{"compound": "TiCrFe2Sb2", "space_group": "I-42d", "method": "PBEsol", "ΔEf [eV atom⁻¹]": -0.22}
{"compound": "InGeF7", "space_group": "P-1", "method": "r2SCAN", "ΔEf [eV atom⁻¹]": -2.69}
{"compound": "CaRhSi", "space_group": "Pnma", "method": "r2SCAN", "ΔEf [eV atom⁻¹]": -0.85}
{"compound": "Co5ZnGa4", "space_group": "P4/mmm", "method": "r2SCAN", "ΔEf [eV atom⁻¹]": -0.14}
{"compound": "HgIn4Te2Se", "space_group": "P2/m", "method": "r²SCAN+rVV10", "ΔEf [eV atom⁻¹]": -0.34}
{"compound": "Ag15CuB16O32", "space_group": "P1", "method": "r²SCANh", "ΔEf [eV atom⁻¹]": -1.65}
{"compound": "Ba2AgAs", "space_group": "Fm-3m", "method": "r²SCAN+rVV10", "ΔEf [eV atom⁻¹]": -0.87}
{"compound": "Lu4Sn3O12", "space_group": "P-1", "method": "HSE06", "ΔEf [eV atom⁻¹]": -2.74}
{"compound": "Ag3CuAl4Si4S16", "space_group": "P-4", "method": "HSE06", "ΔEf [eV atom⁻¹]": -0.83}
{"compound": "La12Sc8Al11BO48", "space_group": "I-4", "method": "HSE06", "ΔEf [eV atom⁻¹]": -3.47}
{"compound": "Co2Ni2Pt5", "space_group": "I4/mmm", "method": "r2SCAN", "ΔEf [eV atom⁻¹]": -0.14}
{"compound": "CsInBi", "space_group": "P4/nmm", "method": "r²SCAN+rVV10", "ΔEf [eV atom⁻¹]": -0.43}
{"compound": "scandium nitride (ScN)", "space_group": "P63/mmc", "system": "spin-unpolarized", "method": "r²SCAN+rVV10", "ΔEf [eV atom⁻¹]": -2.17, "lab value": "ScN (Fm-3m): formation enthalpy -284.5 kJ/mol (single crystal, 298 K)"}
{"compound": "Zr3Rh2CuSn3", "space_group": "Imm2", "method": "r2SCAN", "ΔEf [eV atom⁻¹]": -0.74}
{"compound": "chromium diboride (CrB2)", "space_group": "R-3m", "method": "r2SCAN", "ΔEf [eV atom⁻¹]": -0.23, "lab value": "CrB2 (hexagonal, P6/mmm): formation enthalpy -125.5 kJ/mol (298 K)"}
{"compound": "LuNi", "space_group": "Cmcm", "method": "r2SCAN", "ΔEf [eV atom⁻¹]": -0.45, "lab value": "LuNi (Pnma): formation enthalpy -95 kJ/mol, or -0.49 eV per atom (give or take 0.023, by high-temperature direct synthesis calorimetry)"}
{"compound": "Ni8OSe15", "space_group": "Cm", "method": "r2SCAN", "ΔEf [eV atom⁻¹]": -0.31}
{"compound": "ZnAl2Te4", "space_group": "Pnma", "method": "HSE06+D3", "ΔEf [eV atom⁻¹]": -0.49}
{"compound": "CsBaAu3", "space_group": "Pmma", "method": "r2SCAN", "ΔEf [eV atom⁻¹]": -0.61}
{"compound": "Sr4PtTi3O12", "space_group": "P4/mnc", "method": "r2SCAN", "ΔEf [eV atom⁻¹]": -3.04}
{"compound": "SrZnSi", "space_group": "I41md", "method": "r2SCAN", "ΔEf [eV atom⁻¹]": -0.44}
{"compound": "Ni6Mo2Sb2O17", "space_group": "R32", "method": "r²SCANh", "ΔEf [eV atom⁻¹]": -1.67}
{"compound": "Ti5C4N", "space_group": "I4/m", "method": "r2SCAN", "ΔEf [eV atom⁻¹]": -1.21}
{"compound": "Mn2Sc3AlO8", "space_group": "P21/m", "method": "r²SCAN+U", "ΔEf [eV atom⁻¹]": -3.19}